Computed values

When Mo2W3HfN6 (P-3m1, #164) (P = 8 GPa) is calculated with DFT-LDA, the V/N is 10 Å^3/atom.

When AlInAsSb (Pmm2, #25) (P = 2 GPa) is calculated with GGA-PBE, the theoretical VBM–CBM gap is 0.0 eV.

We ran GGA-PBEsol on NbTaAl2O8 (Pnc2, #30) (ε_biax = +0.75% in the (100) plane) and found that its V/N is 10 Å^3/atom.

We ran PET-OMAD-S (machine-learned potential) on PtCuAl2 (P-3m1) and found that its elastic constant C11 is 96.21 GPa, its elastic constant C12 is 116.1 GPa, its elastic constant C13 is 85.96 GPa, its elastic constant C33 is 238.4 GPa and its elastic constant C44 is 50.77 GPa.

When Zn3S2Se (I-4m2, #119) (ε_biax = -1.5% in the (001) plane) is calculated with r²SCAN, the theoretical VBM–CBM gap is 2.3 eV.

We ran optB86b-vdW on Ir4GeSi (R-3m) and found that its V/N is 15 Å^3/atom.

In experiments on ZnP2 (P21/c), the hole mass is 4.27 m_e (along a, exciton reflectivity and transmission spectra). When beta-zinc diphosphide (P21/c, #14) is calculated with r²SCAN (remark: doubtful), the hole effective mass (harmonic mean over directions) is 0.397 m_e.

We ran DFT-LDA on AgLaSb2 (P4/nmm, #129) and found that its average DOS within approximately ±0.2 eV of the Fermi level is 0.265 states/eV per atom.

Measurements on TaO2 (P42/mnm) find a density of 10 g/cm³ (tetragonal, 298 K) and a = 4.709, c = 3.065 Å (tetragonal). When rutile tantalum(IV) oxide is calculated with GGA-PBE, the ρ is 9.839 g/cc, the ⟨dNN⟩ is 2.023 Å, the cell length a is 4.999 Å, the unit-cell parameter c is 2.876 Å and the mean distance between the tantalum site and the 6 closest atoms is 2.065 Å.

We ran GGA-PBEsol on SnSi3O8 (P3) (-1.5% biaxial strain in the (0001) plane) and found that its theoretical VBM–CBM gap is 3.4 eV.

We ran GGA-PBEsol on Al2GaN3 (Immm, #71) (under uniaxial strain of +0.8% in the [100] direction) and found that its cell length a is 2.929 Å, its lattice parameter b is 4.091 Å, its unit-cell parameter c is 8.727 Å, its ρ is 5.263 g/cc, its ⟨dNN⟩ is 2.033 Å and its shortest N–neighbor distance in the first coordination shell is 2.027 Å.

Experiment gives unstrained MgTe (wurtzite, P63mc) a density of 3.85 g/cm³. We ran PBE+D3(BJ) on rock salt magnesium telluride (under uniaxial strain of +2% in the [111] direction) and found that its cell length a is 5.895 Å, its ρ is 4.928 g/cc, its ⟨dNN⟩ is 2.947 Å, its shortest Te–neighbor distance in the first coordination shell is 2.947 Å, its longest Te–X distance (X = first-shell neighbor) is 2.947 Å and its mean lateral strain ε_lat is -0.470 %.